Computed values

tetragonal ordered Mg₂Si₀.₅Ge₀.₅ in P4/mmm (+1.5% uniaxial deformation along [100]) was studied in PET-MAD-S 1.6+D3(BJ) (machine-learned potential), where its energy difference ΔE with respect to the unstrained lattice equals 1.599 meV/atom and its uniaxial tensile stress (negative in compression) equals 1.650 GPa. monoclinic WMo₂GeSi₅ in Cm (-2.4% uniaxial deformation along [010]) was studied in DFT (LDA), where its N(E) within ~0.2 eV of EF equals 0.100 states/eV per atom. hexagonal ordered NiSe₀.₅S₀.₅ in P-6m2 was studied in MACE-MPA-0 (machine-learned potential), where its second-order elastic constant C44 equals 3.24 GPa. Within SevenNet-0 (machine-learned potential), zincblende niobium mononitride in F-43m (remark: without LO-TO splitting) is found to have a highest phonon wavenumber at q = 0 (without LO–TO splitting) of 216 1/cm. Within rVV10, cubic zinc(II) sulfide is found to have an average volume per atom of 20.3 Å3/atom. Experimentally, it has a volume of 20.51 Å³/atom (diffraction). Within PBE+D3(BJ), fluorite-type silicon dioxide (remark: doubtful: it includes the strain energy of another functional's geometry) is found to have a structural energy difference relative to the C2/c form of 1107 meV/atom. Within PET-OMat-S (machine-learned potential), LiZn2 in P6/mmm is found to have an E_form of -0.19 eV atom⁻¹. Within DFT-r2SCAN, orthorhombic RuNbO₄ in Cmmm is found to have a N(E) within ~0.2 eV of EF of 0.578 states/eV per atom. orthorhombic ordered Sn₀.₂₅Si₀.₇₅O₂ in Cmmm was studied in HSE06@PBE, where its computed band-gap energy equals 5.04 eV. cubic Be₂Ge in Fm-3m (+2.25% equibiaxial strain in (110)) was studied in DFT-PBEsol, where its ρ equals 3.835 g cm⁻³, its average nearest-neighbour interatomic distance equals 2.325 Å, its d_min(Be–first shell) equals 2.325 Å, its maximum distance from Be to its first-shell neighbors equals 2.348 Å and its strain perpendicular to the (110) plane equals -1.027 %. trigonal Ga₅InN₆ in P3m1 (+0.5% equibiaxial strain in (0001)) was studied in r²SCAN+rVV10, where its average volume per atom equals 12.0 Å3/atom. monoclinic Nb₃IrSi₄ in Pm was studied in DFT-PBEsol, where its N(E) within ~0.2 eV of EF equals 0.542 states/eV per atom.